DFT results

crystal; space group; system; method; remark; result; experiment
Cd4S3Se; Pmm2; -; r2SCAN+D4; -; "lowest optical-branch frequency at the BZ center (negative for an imaginary mode) 40.02 cm^-1; direction-averaged optical dielectric constant 5.745; directionally averaged long-wavelength refractive index 2.397"; CdSe0.25S0.75 (alloy, P63mc): refractive index 2.32 (film, transmission)
SiSn; #51; (001) in-plane biaxial strain of +1.2%; r2SCAN meta-GGA; -; "strain energy 2.575 meV atom⁻¹; average in-plane stress (tensile positive) 1.269 GPa"; -
HgSiN2; #122; lattice parameters set to CdSiN2 values; r2SCAN meta-GGA; -; "mean nearest-neighbour (NN) spacing 1.877 Å; mean distance d_avg of the 4 nearest atoms from the Hg site 2.317 Å"; -
Sn3Ge2Si3; P3m1; at 0.5 GPa; GGA-PBEsol; -; D(E) averaged from about 0.2 eV below to about 0.2 eV above EF 0.187 states/eV per atom; -
kotulskite (PdTe); P63/mmc; +1% biaxial strain in the (0001) plane, other dimensions held; rev-vdW-DF2; without LO-TO splitting; ω_max(Γ) 162 cm^-1; -
Cd4STe3; #38; -; HSE06 hybrid DFT; -; computed band-gap energy 1.08 eV; -
GaAl3AsSb3; #160; uniaxial strain ε = +3% along [1-100]; r2SCAN meta-GGA; -; computed band-gap energy 0.38 eV; -
In6SbPTe4; C2/m; -; SevenNet-l3i5 (machine-learned potential); -; volume per atom 28.7 Å³/atom; -